r2SCAN run on ZnMg2S3 (Cc) finished: formation enthalpy = -1.42 eV atom⁻¹
phonons alone in PBEsol, at 300 K run on cubic ZrC finished: electron mean free path at 300 K = 21.6 nm
Boltzmann equation in PET-MAD, on a structure that the potential relaxed and DFT didn't, with Sr's mass set to 40.1 run on Ga2Sr3Ge4O14 (C2), temperature: 300, mass of: Sr, mass: 40.1 finished: MLIP-BTE ⟨κ_l⟩ at 300 K with one element assigned a different mass = 2.04 W/m·K, largest eigenvalue of the κ_l tensor at 300 K (Peierls–Boltzmann equation, machine-learned force field, mass of one species rescaled) = 2.58 W/m·K, Boltzmann-transport lattice thermal conductivity κ_l along the poorest-conducting direction at 300 K from a machine-learned force field after mass substitution on one element = 1.40 W/m·K, ratio of κ_ph along the most conductive direction to that along the least conductive at 300 K with one element assigned a different mass (Boltzmann transport, ML force field) = 1.84, average κ_L at 300 K without isotope scattering (MLIP, BTE, one element's mass altered) = 2.05 W/m·K, average phonon linewidth-to-frequency ratio at 300 K from the Boltzmann transport equation using a machine-learned potential with the mass of one element altered = 2.76 %
DD-r2SCANH with spin-orbit coupling run on SnInCuS4 (Imma) finished: calculated band-gap energy = 1.35 eV [experiment: SnInCuS4 (alloy, Fd-3m): band gap 1.58 eV (80 K, photoluminescence)]
r2SCAN, harmonic run on SrMo2O4(PO4)2 (P21/c), element: Sr finished: 1D u_rms(Sr) at 298 K (r2SCAN) = 0.125 Å
Boltzmann equation in the hybrid HSE06 run on ZnCd3Se4 (I-42m), temperature: 300 finished: directionally averaged HSE06 κ_L at 300 K = 6.46 W/m·K, phonon thermal conductivity κ_ph in the direction where it is lowest, from the Boltzmann equation with HSE06 at 300 K = 6.27 W/m·K, ratio of largest to smallest principal lattice thermal conductivity at 300 K from the phonon Boltzmann equation at the HSE06 level = 1.05, mean ratio of phonon linewidth to phonon frequency at 300 K from the Boltzmann equation with HSE06 force constants = 2.09 %, ratio of coherences' conductivity κ_C to total lattice thermal conductivity at 300 K (Boltzmann equation, HSE06) = 1.67 %
r2SCAN run on Sn2Sc2O7 (P21/c) finished: ion-clamped dielectric constant = 3.84, frequency of the lowest Γ-point optical mode = -80 1/cm, highest zone-centre vibrational frequency including the LO shift = 982 1/cm
HSE06 run on GaMg2AgSe4 (Pmn21) finished: calculated band-gap energy = 2.60 eV
Boltzmann equation in r2SCAN+U run on ZnCo3Fe8O16 (P-4m2) (remark: without scattering by spins) finished: lattice thermal conductivity anisotropy κ_max/κ_min at 300 K (r2SCAN+U, BTE) = 1.06, κ_lat along the lowest-conductivity axis (T = 300 K, BTE, r²SCAN+U) = 20.35 W/m·K, mean phonon thermal conductivity κ_ph at 300 K calculated using r2SCAN with a Hubbard U correction = 20.8 W/m·K
r2SCAN run on GaY3O6 (Cmc21) finished: mean atomic volume = 13.3 Å³/atom
an independent-particle absorption spectrum (r2SCAN, shifted to G0W0's gap) run on Sn2Zn2SbP3 (C2) finished: calculated absorption onset offset E_onset − E_g = 0.14 eV, birefringence value (Δn) at λ = 589 nm = 0.547, refractive index at 589 nm = 4.30
DD-RSH-CAM with spin-orbit coupling run on GaLi3SiO5 (Pna21) finished: calculated DD-RSH-CAM E_g(min. direct) − E_g(fundamental) = 0.15 eV
r2SCAN run on SrMgAg2 (P63/mmc) finished: electrical resistivity due to phonon scattering at 300 K in the direction of highest conductivity (r²SCAN plus any spin-orbit coupling correction) = 8.89 μΩ cm
r2SCAN+U run on NiAsO3 (P21/c) finished: mean atomic volume = 12.0 Å³/atom
r2SCAN run on Ir2ZrSi (Cmcm) finished: bulk resistivity at room temperature = 52.5 μΩ cm
r2SCAN run on ZnLa2O4 (Pnma) finished: r2SCAN electronic dielectric constant = 3.90
r2SCAN's bands fitted to HSE06's (with spin-orbit coupling) run on HgMg2Te3 (Imm2), temperature: 600, bands: hse06, carriers: electrons, doping: 19 finished: bandgap of the input band structure (HSE06 with SOC) = 1.78 eV
HSE06 with spin-orbit coupling run on LiGe2N3 (Cmc21) finished: difference between the minimum direct gap and the fundamental gap (HSE06+SOC) = 0.00 eV, overall single-axis fraction of the VBM spin texture (HSE06) = 93 %, valence-band-edge valley splitting calculated with HSE06 = 0.000 meV, HSE06 Rashba fraction of the CBM spin texture = 0.00 %, Rashba-like share of the spin pattern at the top of the valence band (HSE06 hybrid functional) = 75 %
r2SCAN run on InS (I4/mmm) finished: formation enthalpy = -0.67 eV atom⁻¹ [experiment: InS (Pnnm): formation enthalpy -138.1 kJ/mol (298.15 K)]
r2SCAN run on Fe13Si3 (Pm-3m) finished: mean atomic volume = 11.3 Å³/atom
r2SCAN with independent particles and HSE06's gap, where absorption reaches 1 per μm run on Nb2Hg2O7 pyrochlore, gap: HSE06, wavelength: 589, thickness: 500 (remark: by direct transitions alone, 0.62 eV above the indirect gap) finished: photon energy at α = 1 × 10⁴ cm⁻¹ = 2.70 eV
r2SCAN run on TlAs (F-43m) (remark: without scattering by electrons; metallic, and in good metals electrons carry most of the heat; the lattice part leaves out scattering by electrons, so may be too high) finished: κ_L along a at 300 K (BTE, r2SCAN) = 9.57 W/m·K, BTE-calculated b-direction phonon thermal conductivity κ_ph at 300 K in r2SCAN = 9.57 W/m·K, lattice thermal conductivity κ_L in the c direction at 300 K from the phonon BTE with the r2SCAN functional = 9.57 W/m·K, Tr(κ_L)/3 of the isotopically pure material at 300 K (BTE, r2SCAN functional) = 9.61 W/m·K, LTC in the direction of easiest heat flow at 300 K from the phonon Boltzmann equation at the r2SCAN level = 9.57 W/m·K
r2SCAN run on YCo3 (R-3m) finished: mean atomic volume = 14.7 Å³/atom [experiment: volume 14.79 Å³/atom (diffraction)]
r2SCAN run on layered perovskite MoSr2O4 finished: formation enthalpy = -2.75 eV atom⁻¹
isotropic Eliashberg theory in r2SCAN run on BaSi (Cmcm) finished: superconducting transition temperature from isotropic Eliashberg theory = 0.0 K
PBEsol run on Ti4ScN5 (C2/m) finished: ω_log = 36.7 meV, clean-limit London penetration depth = 45 nm, superconducting coherence length in the clean limit = 121 nm, relative width of the superconducting gap distribution on the Fermi surface = 49 %, electron–phonon coupling constant times mean square phonon energy = 1079 meV²
r2SCAN, for the best-conducting or the mean polarisation run on Bi2Y3Te (Immm), wavelength: 1550, thickness: 10 finished: energy ħω_pl of the lowest plasma resonance (highest-conductivity or mean polarisation) = 1.02 eV
PBEsol run on Ca2Au3Ga2 (Cmcm) finished: bulk modulus = 78 GPa
r2SCAN+rVV10 run on (11-23) Rh3HoSi7 surface (R-3c) finished: surface energy γ = 1.69 J/m2
r2SCAN+U run on MnMg2SbO6 (P1) finished: r2SCAN+U BTE phonon MFP at 50% thermal conductivity accumulation at 300 K = 57.0 nm, Γ_4ph/Γ_total of heat-carrying phonons at 300 K (r2SCAN+U, BTE) = 4.0 %
r2SCAN+rVV10 run on HgZr3O (Cmcm) finished: theoretical density = 9.08 g/cm³, energy relative to competing phases = 6 meV per atom, cohesive energy (E_coh) = 5.62 eV atom⁻¹, electronic density of states at the Fermi level N(E_F) = 0.53 per eV per atom
Boltzmann equation in r2SCAN run on defect chalcopyrite CdGa2Te4 (I-4) finished: ratio of coherence conductivity κ_c to total lattice thermal conductivity κ_L at 300 K (BTE with the r2SCAN functional) = 1.11 %, κ_ph anisotropy ratio (max/min, 300 K, r2SCAN-BTE) = 1.19, κ_lat along the lowest-conductivity axis (T = 300 K, BTE, r²SCAN) = 3.38 W/m·K, mean phonon Γ/ω at 300 K (r2SCAN BTE) = 1.00 %, average lattice thermal conductivity at 300 K from the Boltzmann transport equation with r2SCAN = 3.60 W/m·K, direction-averaged κ_L (r2SCAN, 300 K, 20 nm grains) = 0.983 W/m·K